Calculated properties

## NiAs-type titanium monoarsenide, at 2 GPa
GGA-PBEsol results
cell volume per atom: 16.8 Å³ per atom

## Ti4IrAu in P4/mmm
r2SCAN meta-GGA results
cell volume per atom: 16.2 Å³ per atom

## Li3AgBr3I in Cm
optB88-vdW results
cell volume per atom: 28.0 Å³ per atom

## BeZn2STe2 in Imm2
r2SCAN meta-GGA results
cell volume per atom: 23.4 Å³ per atom

## Nb3Se2 in R-3m
DFT-LDA results
cell volume per atom: 17.7 Å³ per atom

## CdHfN2 in R-3m, +1.6% biaxial strain in the (0001) plane
PET-OMat-S (machine-learned potential) results
cell volume per atom: 13.2 Å³ per atom

## elemental chlorine in Cmce, at 8 GPa
optB86b-vdW results
cell volume per atom: 19.2 Å³ per atom
experiment: Cl (Cmce) at ambient pressure: volume = 29.12 Å³/atom (160 K, diffraction)

## Ba2CaScSb2 in P-4m2
r2SCAN-L results
cell volume per atom: 34.7 Å³ per atom

## Na2YBiTe4 in P2/m, +2% biaxial strain in the (100) plane
GGA-PBEsol results
cell volume per atom: 32.1 Å³ per atom

## Zr2InN in R-3m
HSE03 results
cell volume per atom: 17.3 Å³ per atom

## germanium(IV) selenide in P63mc
r2SCAN+rVV10 results
cell volume per atom: 22.9 Å³ per atom

## Zn4SSe3 in P-43m
Stillinger-Weber (force field) results
cell volume per atom: 22.1 Å³ per atom